Formula & Symmetry & Case & measured & Theory & Remark & Result \\
\hline
InAlO$_3$ & R3m & biaxial ε$_∥$ = -0.75%, (10$\bar{1}$0) plane & - & PBEsol & - & volume 11 Å³/atom \\
β-Ge3N4 & P63/m & - & - & LDA & - & calculated band gap 2.1 eV \\
Ge$_2$Sb$_2$SeTe$_4$ & Cm & biaxial ε$_∥$ = -0.8%, (001) plane & - & PBEsol & - & longest distance from Sb to its first shell of neighbours 3.127 Å; strain normal to the (001) plane 0.361 % \\
RuNiAl$_2$ & P4/mmm & uniaxial [001] strain of +1.2% & - & LDA & - & volume 12 Å³/atom \\
Ni$_3$Au$_3$Sn$_2$ & Pmm2 & - & - & r2SCAN & - & density of states within about 0.2 eV of the Fermi level 0.553 states/eV per atom \\
MoPtS$_4$ & P$\bar{6}$m2 & uniaxial [11$\bar{2}$0] strain of +1.6% & - & PBEsol & - & density of states within about 0.2 eV of the Fermi level 0.538 states/eV per atom \\
V2CSi & R-3m & +0.75% biaxial strain in the (0001) plane & - & PW91 & doubtful: the average over energy may be far from the value at the Fermi level itself, and can even change the other way & density of states within about 0.2 eV of the Fermi level 1.010 states/eV per atom \\
CuInW$_2$O$_8$ & C2/c & biaxial ε$_∥$ = -1.2%, (100) plane & - & PBEsol & - & hole mass (harmonic mean over directions) 1.533 m_e; energy relative to the unstrained cell 2.431 meV/atom; mean in-plane stress, positive in tension -2.581 GPa \\
KHAs2O6 & P21/c & +2.4% biaxial strain in the (100) plane & - & PBE & - & longest distance from O to its first shell of neighbours 1.947 Å; strain normal to the (100) plane -2.171 % \\
Ga$_3$PAs$_2$ & P3m1 & - & - & PBE & - & volume 23 Å³/atom \\
CaCd$_2$P$_2$ & P$\bar{3}$m1 & under 1.5 GPa pressure & CaCd2P2 (CaAl2Si2 type, P-3m1) at ambient pressure: density 4.87 g/cm³ (X-ray density, X-ray diffraction); CaCd2P2 (P-3m1) at ambient pressure: a = 4.277, c = 7.031 Å (diffraction) & PBEsol & - & lattice constant a 4.226 Å; lattice constant c 6.860 Å; density 5.116 g/cm³; mean distance to the nearest neighbour 2.655 Å; shortest distance from Cd to its first shell of neighbours 2.586 Å; longest distance from Cd to its first shell of neighbours 3.091 Å \\
AgCd & Pm$\bar{3}$m & - & - & PBE & - & elastic constant C44 45.67 GPa; Poisson's ratio (Hill average) 0.396 \\